Computed values

YV2Ge2 (I4/mmm, tetragonal) was studied in LDA, where its N(E) within ~0.2 eV of E_F equals 0.387 states/eV per atom.
IrCu2 (C2/m, monoclinic) was studied in r²SCAN+rVV10, where its average volume per atom equals 12.4 Å³ per atom.
Pb3SiGe4 (Amm2) was studied in HSE06, where its theoretical bandgap equals 0.00 eV.
Within HSE06, yavapaiite-type BaGeP2O8 is found to have an average volume per atom of 13.1 Å³ per atom. Experiment gives it a volume of 12.95 Å³/atom (293 K, diffraction).
ordered Mg0.5Cd0.5PtIn (P-4m2, tetragonal) (biaxial ε_∥ = -2%, (001) plane) was studied in r2SCAN, where its N(E) within ~0.2 eV of E_F equals 0.392 states/eV per atom and its mean in-plane normal stress in the tension-positive convention equals -2.147 GPa.
CsAgAsCl6 (C2, monoclinic) was studied in TM (remark: doubtful: the average over energy may be far from the value at the Fermi level itself, and can even change the other way), where its N(E) within ~0.2 eV of E_F equals 0.590 states/eV per atom.
AuIrO2 (P63/mmc, hexagonal) (at the lattice parameters of AuAlO2) was studied in HISS, where its theoretical direct gap E_g,dir equals 2.768 eV.
Within HSE06+D3, disilicon hexabromide (R-3, rhombohedral) (1 GPa) is found to have a theoretical bandgap of 5.31 eV.
Within r²SCAN+rVV10, TlSrFCl2 (P21/m, monoclinic) is found to have a mass density of 4.660 g/cm³, an average nearest-neighbor distance of 2.611 Å, a unit-cell edge length a of 7.273 Å, a cell length b of 4.414 Å, a c lattice constant of 8.544 Å and a cell angle beta (conventional cell) of 97.20 °.
AgZn2Ga (R3m, rhombohedral) (under +2.25% shear between [1-100] and [11-20]) was studied in r2SCAN, where its average nearest-neighbor distance equals 2.714 Å, its shortest Ag–neighbor distance in the first coordination shell equals 2.724 Å and its d_max from Ag to its first coordination shell equals 2.947 Å.
Within mTASK, ordered AlAs0.5Sb0.5 (I-42d, tetragonal) is found to have an orientationally averaged effective hole mass (harmonic average) of 0.335 m_0.
Within PBEsol, ordered Cd0.25Hg0.25Zn0.5S (I-42m, tetragonal) is found to have a C13 of 60.39 GPa, a C33 of 91.55 GPa, a C44 of 33.73 GPa, a Poisson's ratio ν_H in the Hill approximation of 0.345, a longitudinal sound velocity v_l (polycrystalline) of 4.318 km/s and a polycrystalline shear wave velocity of 2.099 km/s.
Within rSCAN, AlB2P2As (Imm2) (at 2.5 GPa) is found to have an average volume per atom of 14.7 Å³ per atom.
Within BEEF-vdW, ordered Mo0.5W0.5SSe (Cm, monoclinic) is found to have an average volume per atom of 21.0 Å³ per atom.
Within PET-MAD-S 1.6 (machine-learned potential), Sc2PbSnO6 (R-3) is found to have a Hill-averaged shear modulus G_H of 58.34 GPa, an isotropic Young's modulus in the Voigt–Reuss–Hill (VRH) scheme of 152.9 GPa, a C11 of 241.4 GPa, a C12 of 110.1 GPa, a C13 of 74.08 GPa and a C33 of 217.6 GPa.
Within PBEsol+DMFT, Ti2NbCo6Ga3 (Immm, orthorhombic) is found to have a highest long-lived on-site d-electron moment in the paramagnetic (PM) phase of 0.458 μ_B, a largest instantaneous d-electron local moment of 1.693 μ_B and a m*/m_band of 1.853.
Y2ScRh3Ni3In3 (Imm2) was studied in LDA (remark: doubtful: it includes the strain energy of another functional's geometry), where its mixing energy relative to ScRhNiIn and YRhNiIn in the F-43m structure equals 1.010 meV per atom.
Within MS2, Zr3Ir2In3 (P-62m, hexagonal) is found to have an average volume per atom of 19.8 Å³ per atom.
Within PBEsol, lithium indate (R-3m, rhombohedral) is found to have a theoretical bandgap of 2.33 eV. Experiment gives LiInO2 (tetragonal, I41/amd) a band gap of 4.0 eV (powder, UV-vis diffuse reflectance).
Pb2ZnI6 (P-31m, trigonal) was studied in r²SCAN+D3(BJ), where its ΔE_f equals -0.91 eV per atom.
Ta3Al5 (Fmm2) was studied in PBEsol (remark: doubtful: the average over energy may be far from the value at the Fermi level itself, and can even change the other way), where its N(E) within ~0.2 eV of E_F equals 0.628 states/eV per atom.
LaNiGe (P4/nmm, tetragonal) was studied in PET-OMat-S (machine-learned potential), where its C44 equals 19.03 GPa, its Poisson's ratio ν_H in the Hill approximation equals 0.315, its longitudinal sound velocity v_l (polycrystalline) equals 3.821 km/s, its polycrystalline shear wave velocity equals 1.986 km/s and its θ_D from the mean sound velocity equals 239.9 K.
CsRbAuBr (F-43m, cubic) was studied in PBEsol, where its ε_s equals 8.7.
ordered Sn0.125Ge0.125Si0.75 (P-42m, tetragonal) (biaxial ε_∥ = -1.2%, (001) plane) was studied in r2SCAN, where its out-of-plane strain ε_⊥ for the (001) orientation equals 0.890 %.